Simulation summary

Measurements on GeI2 (P-3m1) find a band gap of 2.59 eV (optical measurement). Within optB86b-vdW, GeI2 (P3m1, #156) is found to have a calculated direct gap Eg,dir of 1.967 eV.